Calculated properties

Crystal	Symmetry	expt.	Theory	Result
CsFe(CO3)2	P-3	-	r2SCAN meta-GGA	volume 14.9 Å³ per atom
β-Cu$_{3}$V$_{2}$O$_{8}$	-	Cu3V2O8 (mcbirneyite, P-1): density = 4.5 g/cm³ (calculated from X-ray cell)	r2SCAN meta-GGA	density 4.68 g/cm³; energy above competing phases 1 meV/atom; cohesive energy 5.08 eV/atom
EuGa$_{2}$Te$_{4}$	I422	-	DFT (PBE)	density 5.82 g/cm³; cohesive energy 3.12 eV/atom; states at Fermi level 0.33 per eV per atom
NiCr$_{2}$O$_{6}$	P4$_{2}$/mnm	-	r2SCAN+U	net moment 0.44 μB per atom
Ba$_{2}$Ac$_{3}$As$_{4}$	R$\bar{3}$m	-	r2SCAN meta-GGA	energy of formation -1.55 eV per atom
Sn$_{2}$(BF$_{4}$)F$_{3}$	P1	Sn2(BF4)F3 (P21/c): volume = 16.80 Å³/atom (diffraction)	r2SCAN+rVV10	volume 14.2 Å³ per atom
NiZrF$_{6}$	R$\bar{3}$	-	r2SCAN+rVV10	largest atomic moment 1.73 μB; magnetisation 0.00 T; lead of parallel spins over the best other order -2 meV per magnetic atom
SrCuIO6	P2/m	-	r2SCAN meta-GGA	energy of formation -1.07 eV per atom
K$_{2}$BaHgSb$_{2}$	Pmc2$_{1}$	-	r2SCAN+rVV10	density 5.20 g/cm³; energy above competing phases -11 meV/atom; cohesive energy 2.49 eV/atom
Nb2CrAu2	I4/mmm	-	r2SCAN meta-GGA	bulk modulus 199 GPa
Sc$_{2}$MoCo$_{3}$Sb$_{3}$	P3m1	-	DFT (PBE)	volume 18.1 Å³ per atom
V$_{2}$O$_{5}$	Fdd2	V2O5 (Pmmn): formation enthalpy = -373 kcal/mol (298 K)	DFT (PBEsol)	energy of formation -2.29 eV per atom
K$_{4}$Ni$_{3}$FeO$_{8}$	P2	-	r2SCAN+U	volume 14.4 Å³ per atom
BaTe$_{2}$O$_{7}$	Imma	-	DFT (PBE)	volume 15.2 Å³ per atom
MgPdIn	P4/mbm	-	r2SCAN+rVV10	density 7.00 g/cm³; energy above competing phases 25 meV/atom; cohesive energy 3.48 eV/atom; states at Fermi level 0.35 per eV per atom
K$_{4}$Mn$_{3}$Br$_{12}$	I4/m	-	r2SCAN meta-GGA	density 3.70 g/cm³; energy above competing phases 11 meV/atom; cohesive energy 2.97 eV/atom